| Formula | Symmetry | Method | Result | observed |
|---|---|---|---|---|
| Cu2AgZn | P4mm | r2SCAN+SOC | energy of formation 0.01 eV per atom | - |
| wurtzite BP | P63mc | DFT (PBEsol) | volume 11.5 Å³ per atom | BP (F-43m): volume 11.68 Å³/atom (diffraction) |
| TaNbN | P4/nmm | DFT-LDA | lowest optical phonon at the zone centre (negative if imaginary) 102.0 cm⁻¹ | - |
| Ti2Ga | P-62m | r2SCAN meta-GGA | resistivity times mean free path, ρλ (along c) 19.69 10⁻¹⁶ Ω m² | - |